First-principles data

compound, symmetry, case, expt., functional, remark, result
ordered Sc0.75Ga0.25N, #166, -, -, PET-OMat-S (machine-learned potential), -, polycrystalline shear modulus in the Voigt-Reuss-Hill approximation 99.76 GPa; Young's modulus (Voigt–Reuss–Hill average) 256.2 GPa; elastic tensor component C11 384.4 GPa; elastic tensor component C12 124.8 GPa; elastic tensor component C13 91.27 GPa; elastic tensor component C33 394.7 GPa
cubic WO3, -, -, -, GGA-PBEsol, -, polycrystalline shear modulus in the Voigt-Reuss-Hill approximation 130.7 GPa; Young's modulus (Voigt–Reuss–Hill average) 333.1 GPa; ΔE relative to P4/nmm 17.02 meV per atom; Poisson's ratio (Voigt–Reuss–Hill average) 0.275; isotropic aggregate VP 7.771 km/s
indium gallium aluminum nitride In2Ga3AlN6, #156, -, -, SevenNet-l3i5 (machine-learned potential), -, polycrystalline shear modulus in the Voigt-Reuss-Hill approximation 71.47 GPa; Young's modulus (Voigt–Reuss–Hill average) 185.5 GPa; elastic tensor component C11 269.8 GPa; elastic tensor component C12 101.5 GPa; elastic tensor component C13 79.56 GPa; elastic tensor component C33 314.6 GPa
potassium bromide KBr, #225, using the KI cell parameters, "unstrained KBr (Fm-3m): C11 = 35 GPa (single crystal, 298 K, adiabatic), C12 = 5.8 GPa (adiabatic); unstrained KBr (cubic, Fm-3m): Young's modulus = 26.9 GPa (single crystal), C44 = 5.1 GPa (single crystal, 298 K); unstrained KBr (rocksalt, Fm-3m): shear modulus = 7.2 GPa", GGA-PBEsol, -, polycrystalline shear modulus in the Voigt-Reuss-Hill approximation 4.62 GPa; Young's modulus (Voigt–Reuss–Hill average) 10.48 GPa; elastic tensor component C11 9.47 GPa; elastic tensor component C12 2.40 GPa; elastic tensor component C44 5.53 GPa
NbWAs2P2, Cm, -, -, PET-OMat-S (machine-learned potential), -, polycrystalline shear modulus in the Voigt-Reuss-Hill approximation 88.47 GPa; Young's modulus (Voigt–Reuss–Hill average) 219.4 GPa; Poisson's ratio (Voigt–Reuss–Hill average) 0.240; isotropic aggregate VP 5.684 km/s; vt (polycrystal) 3.324 km/s; θD from the mean sound velocity 427.8 K
cubic perovskite BaZrO3, -, -, "shear modulus = 103 GPa (cubic perovskite), Young's modulus = 240.5 GPa (polycrystal, 96% dense, 298 K), Poisson's ratio = 0.237 (polycrystal, 96% dense, 298 K)", MACE-MPA-0+D3(BJ) (machine-learned potential), -, polycrystalline shear modulus in the Voigt-Reuss-Hill approximation 89.17 GPa; Young's modulus (Voigt–Reuss–Hill average) 224.8 GPa; elastic tensor component C11 301.7 GPa; elastic tensor component C12 83.56 GPa; elastic tensor component C44 77.91 GPa; Poisson's ratio (Voigt–Reuss–Hill average) 0.260
ordered Ga0.8Al0.2P, #82, -, -, MACE-MPA-0 (machine-learned potential), -, polycrystalline shear modulus in the Voigt-Reuss-Hill approximation 41.81 GPa; Young's modulus (Voigt–Reuss–Hill average) 107.4 GPa; elastic tensor component C11 130.9 GPa; elastic tensor component C12 55.18 GPa; elastic tensor component C13 63.57 GPa; elastic tensor component C33 122.0 GPa
post-perovskite CaRuO3, -, -, "Debye temperature = 607 K (polycrystal, calorimetric, low-temperature heat capacity)", SevenNet-0 (machine-learned potential), -, polycrystalline shear modulus in the Voigt-Reuss-Hill approximation 54.45 GPa; Young's modulus (Voigt–Reuss–Hill average) 145.0 GPa; Poisson's ratio (Voigt–Reuss–Hill average) 0.331; isotropic aggregate VP 6.288 km/s; vt (polycrystal) 3.159 km/s; θD from the mean sound velocity 467.1 K
zinc-blende TiC, -, -, "TiC (Fm-3m): shear modulus = 186 GPa (single crystal, 298 K), Poisson's ratio = 0.188 (298 K); TiC (NaCl type, Fm-3m): Young's modulus = 451 GPa (298 K)", GFN1-xTB (tight binding), -, polycrystalline shear modulus in the Voigt-Reuss-Hill approximation 41.45 GPa; Young's modulus (Voigt–Reuss–Hill average) 115.7 GPa; elastic tensor component C11 235.6 GPa; elastic tensor component C12 157.7 GPa; elastic tensor component C44 43.21 GPa; Poisson's ratio (Voigt–Reuss–Hill average) 0.395
Ga3P2Sb, #44, -, -, MACE-MPA-0 (machine-learned potential), -, polycrystalline shear modulus in the Voigt-Reuss-Hill approximation 37.59 GPa; Young's modulus (Voigt–Reuss–Hill average) 95.17 GPa; Poisson's ratio (Voigt–Reuss–Hill average) 0.266; Vickers hardness HV from an empirical formula 5.676 GPa; isotropic aggregate VP 5.044 km/s; vt (polycrystal) 2.849 km/s
CoPtAl2 intermetallic, #156, -, -, MACE-MPA-0 (machine-learned potential), -, polycrystalline shear modulus in the Voigt-Reuss-Hill approximation 50.50 GPa; Young's modulus (Voigt–Reuss–Hill average) 136.2 GPa; elastic tensor component C11 205.1 GPa; elastic tensor component C12 108.5 GPa; elastic tensor component C13 111.7 GPa; elastic tensor component C33 293.9 GPa
HfTaSi8C10, #8, -, -, PET-OMat-S (machine-learned potential), -, polycrystalline shear modulus in the Voigt-Reuss-Hill approximation 114.4 GPa; Young's modulus (Voigt–Reuss–Hill average) 286.7 GPa
PtCu3Sn4 intermetallic, #10, -, -, PET-OMat-S (machine-learned potential), -, polycrystalline shear modulus in the Voigt-Reuss-Hill approximation 28.97 GPa; Young's modulus (Voigt–Reuss–Hill average) 78.04 GPa
vanadium ruthenium iridium oxide VRu2IrO8, #35, -, -, PET-OMat-S (machine-learned potential), -, polycrystalline shear modulus in the Voigt-Reuss-Hill approximation 102.2 GPa; Young's modulus (Voigt–Reuss–Hill average) 266.8 GPa
rock-salt SnAs, Fm-3m, -, -, PET-OMat-S (machine-learned potential), -, polycrystalline shear modulus in the Voigt-Reuss-Hill approximation 38.47 GPa; Young's modulus (Voigt–Reuss–Hill average) 96.50 GPa; elastic tensor component C11 162.5 GPa; elastic tensor component C12 16.93 GPa; elastic tensor component C44 24.37 GPa; Poisson's ratio (Voigt–Reuss–Hill average) 0.254
PtPdSn8 intermetallic, #21, -, -, PET-OMat-S (machine-learned potential), -, polycrystalline shear modulus in the Voigt-Reuss-Hill approximation 20.87 GPa; Young's modulus (Voigt–Reuss–Hill average) 54.97 GPa
TiMoRu2 intermetallic, #123, -, -, MACE-MPA-0 (machine-learned potential), -, polycrystalline shear modulus in the Voigt-Reuss-Hill approximation 105.0 GPa; Young's modulus (Voigt–Reuss–Hill average) 277.8 GPa; elastic tensor component C11 395.5 GPa; elastic tensor component C12 146.1 GPa; elastic tensor component C13 211.2 GPa; elastic tensor component C33 438.2 GPa
tungsten chromium boride WCrB8, #12, -, -, MACE-MPA-0 (machine-learned potential), -, polycrystalline shear modulus in the Voigt-Reuss-Hill approximation 218.9 GPa; Young's modulus (Voigt–Reuss–Hill average) 529.7 GPa
lithium arsenide Li3As, #225, -, -, SevenNet-0 (machine-learned potential), -, polycrystalline shear modulus in the Voigt-Reuss-Hill approximation 19.97 GPa; Young's modulus (Voigt–Reuss–Hill average) 52.28 GPa; elastic tensor component C11 54.60 GPa; elastic tensor component C12 41.01 GPa; elastic tensor component C44 39.55 GPa; Poisson's ratio (Voigt–Reuss–Hill average) 0.309
YTiSO6, #149, -, -, MACE-MPA-0 (machine-learned potential), -, polycrystalline shear modulus in the Voigt-Reuss-Hill approximation 65.38 GPa; Young's modulus (Voigt–Reuss–Hill average) 170.2 GPa; elastic tensor component C11 257.0 GPa; elastic tensor component C12 101.2 GPa; elastic tensor component C13 92.27 GPa; elastic tensor component C33 210.8 GPa
Ga3Se2S, #8, -, -, PET-OMAD-S+D3(BJ) (machine-learned potential), -, polycrystalline shear modulus in the Voigt-Reuss-Hill approximation 24.03 GPa; Young's modulus (Voigt–Reuss–Hill average) 59.81 GPa
β-GaN, -, -, "Knoop hardness = 1830 kgf/mm², or 17.95 GPa (zincblende); GaN (F-43m): Young's modulus = 293 GPa (film, Berkovich nanoindentation); GaN (P63mc): shear modulus = 120 GPa (isotropic average), Poisson's ratio = 0.183 (298 K)", DFT-LDA, -, polycrystalline shear modulus in the Voigt-Reuss-Hill approximation 109.7 GPa; Young's modulus (Voigt–Reuss–Hill average) 277.4 GPa; relative energy vs. the wurtzite polymorph 6.03 meV per atom; Poisson's ratio (Voigt–Reuss–Hill average) 0.265; Vickers hardness HV from an empirical formula 16.56 GPa
Cu, -, -, "shear modulus = 44 GPa (approximate value), Young's modulus = 117 GPa (fcc), C11 = 169 GPa (cubic, 298 K), C12 = 121 GPa (single crystal, 300 K), C44 = 75 GPa (single crystal, 300 K), Poisson's ratio = 0.34 (fcc, 298 K)", GFN1-xTB (tight binding), -, polycrystalline shear modulus in the Voigt-Reuss-Hill approximation 18.56 GPa; Young's modulus (Voigt–Reuss–Hill average) 51.28 GPa; elastic tensor component C11 87.61 GPa; elastic tensor component C12 64.34 GPa; elastic tensor component C44 25.39 GPa; Poisson's ratio (Voigt–Reuss–Hill average) 0.382
indium gallium antimonide In2GaSb3, #156, -, -, MACE-MPA-0 (machine-learned potential), -, polycrystalline shear modulus in the Voigt-Reuss-Hill approximation 19.28 GPa; Young's modulus (Voigt–Reuss–Hill average) 50.33 GPa; elastic tensor component C11 74.27 GPa; elastic tensor component C12 29.17 GPa; elastic tensor component C13 24.58 GPa; elastic tensor component C33 82.12 GPa
CdHgSSe, P3m1, -, -, GGA-PBEsol, doubtful, polycrystalline shear modulus in the Voigt-Reuss-Hill approximation 14.64 GPa; Young's modulus (Voigt–Reuss–Hill average) 40.36 GPa; elastic tensor component C11 76.10 GPa; elastic tensor component C12 48.90 GPa; elastic tensor component C13 39.86 GPa; elastic tensor component C33 88.55 GPa
ZnTe, F-43m, -, "shear modulus = 23.5 GPa, Young's modulus = 61.1 GPa, C11 = 71.3 GPa (300 K), C12 = 40.78 GPa (cubic, single crystal, 298 K, constant E), C44 = 30.8 GPa (cubic), Poisson's ratio = 0.31", PET-OMat-S (machine-learned potential), -, polycrystalline shear modulus in the Voigt-Reuss-Hill approximation 18.65 GPa; Young's modulus (Voigt–Reuss–Hill average) 48.59 GPa; elastic tensor component C11 55.90 GPa; elastic tensor component C12 33.50 GPa; elastic tensor component C44 26.26 GPa; Poisson's ratio (Voigt–Reuss–Hill average) 0.302
rock-salt SrSe, Fm-3m, -, -, GGA-PBE, -, polycrystalline shear modulus in the Voigt-Reuss-Hill approximation 26.97 GPa; Young's modulus (Voigt–Reuss–Hill average) 66.41 GPa; elastic tensor component C11 92.70 GPa; elastic tensor component C12 15.42 GPa; elastic tensor component C44 21.13 GPa
antiperovskite Sc3InC, -, -, -, PET-OMat-S (machine-learned potential), -, polycrystalline shear modulus in the Voigt-Reuss-Hill approximation 80.44 GPa; Young's modulus (Voigt–Reuss–Hill average) 188.2 GPa; elastic tensor component C11 201.0 GPa; elastic tensor component C12 42.11 GPa; elastic tensor component C44 81.09 GPa; Poisson's ratio (Voigt–Reuss–Hill average) 0.170
lithium yttrium fluoride LiYF4, #166, -, "LiYF4 (I41/a): shear modulus = 32 GPa, Young's modulus = 75 GPa", PET-MAD-S 1.6 (machine-learned potential), -, polycrystalline shear modulus in the Voigt-Reuss-Hill approximation 27.75 GPa; Young's modulus (Voigt–Reuss–Hill average) 71.38 GPa; elastic tensor component C11 145.2 GPa; elastic tensor component C12 59.08 GPa; elastic tensor component C13 30.61 GPa; elastic tensor component C33 51.29 GPa
Ni3AuSn2 intermetallic, #164, -, -, MACE-MPA-0 (machine-learned potential), -, polycrystalline shear modulus in the Voigt-Reuss-Hill approximation 31.38 GPa; Young's modulus (Voigt–Reuss–Hill average) 87.45 GPa; elastic tensor component C11 202.6 GPa; elastic tensor component C12 129.8 GPa; elastic tensor component C13 93.06 GPa; elastic tensor component C33 198.1 GPa
Fe2PtNi5 intermetallic, #47, -, -, EAM (force field), -, polycrystalline shear modulus in the Voigt-Reuss-Hill approximation 63.23 GPa; Young's modulus (Voigt–Reuss–Hill average) 169.3 GPa
In2GaP3, I-4m2, on the lattice of In2GaAs3, -, GGA-PBEsol, "doubtful: a control may not isolate what it is meant to, or may not be quite as described", polycrystalline shear modulus in the Voigt-Reuss-Hill approximation 33.90 GPa; Young's modulus (Voigt–Reuss–Hill average) 79.52 GPa; elastic tensor component C11 89.81 GPa; elastic tensor component C12 6.79 GPa; elastic tensor component C13 24.14 GPa; elastic tensor component C33 75.15 GPa